crystal, symmetry, system, theory, remark, result, experimental value
rhombohedral AlBNSb, No. 160, -, PBE+D3(BJ), -, bulk modulus 113 GPa, -
trigonal Si5Ge11, No. 156, -, r2SCAN meta-GGA, -, calculated smallest direct gap 0.432 eV, -
orthorhombic Li2CoC2O6, No. 43, -, PBE+U, -, magnetic moment 0.00 μB per atom, -
tetragonal PbZrO2Se, No. 123, under 3 GPa pressure, PBE0, -, calculated band gap 2.12 eV, -
cubic Mg4TiN4, No. 215, -, DFT (PBE), -, electron effective mass 4.54 electron masses, -
monoclinic IrP2, No. 14, -, DFT (PBEsol), -, mean distance from the P site to its 4 nearest neighbours 2.329 Å, -
monoclinic Pt2Ni2GeSi3, No. 6, biaxially strained by -0.8% in the (001) plane, DFT (PBEsol), -, "density of states within about 0.2 eV of the Fermi level 0.249 states/eV per atom; energy relative to the unstrained cell 1.564 meV/atom; mean in-plane stress, positive in tension -2.270 GPa", -
tetragonal Pb3SnSe4, No. 123, +0.8% strain applied along the [110] axis, DFT (PBE), -, "energy relative to the unstrained cell 0.621 meV/atom; uniaxial stress, positive in tension 0.853 GPa", -
hexagonal Pr3Co11B4, No. 191, -, DFT (PBE), -, volume 12.4 Å³ per atom, volume = 12.41 Å³/atom (diffraction)
Cu2O, Pn-3m, -, DFT (PBE), -, volume 13.2 Å³ per atom, volume = 12.97 Å³/atom (diffraction)
trigonal MgZnO2, No. 164, -, r²SCAN+D3(BJ)-ATM, -, volume 9.4 Å³ per atom, -
orthorhombic K3CuFeO4, No. 63, -, PBE+U, -, formation energy -1.49 eV per atom, -
monoclinic LiAsBr4, No. 12, -, r²SCAN+D3(BJ), -, formation energy -1.05 eV per atom, -
alpha-SnSe, Pnma, "+1.5% uniaxial strain along [100], other dimensions held", optB88-vdW, "doubtful: the k-points may have missed a band edge, or a crossing of bands", calculated smallest direct gap 0.945 eV, unstrained SnSe (Pnma): smallest direct gap = 1.3 eV (bulk)
trigonal GaAl2P2N, No. 156, -, PBEsol+D3(BJ), -, volume 16.6 Å³ per atom, -
monoclinic MgSe2O5, No. 15, -2.4% strain applied along the [001] axis, DFT (PBEsol), -, "energy relative to the unstrained cell 1.312 meV/atom; uniaxial stress, positive in tension -1.124 GPa", -